First-principles data

Experimentally, LaO3Sc (Pnma) has a volume of 13.31 Å³/atom (diffraction). When LaO3Sc in #167 is calculated with r²SCAN, the average volume per atom is 13.4 A^3/atom.

When NiRh2Zn3 in #164 is calculated with PBEsol, the average volume per atom is 12.6 A^3/atom.

We ran PBEsol on Cu5Ge in #12 and found that its average volume per atom is 11.9 A^3/atom.

We ran PBEsol on Nb4Mn4Ru4Al3Ga in P-43m and found that its average volume per atom is 13.7 A^3/atom.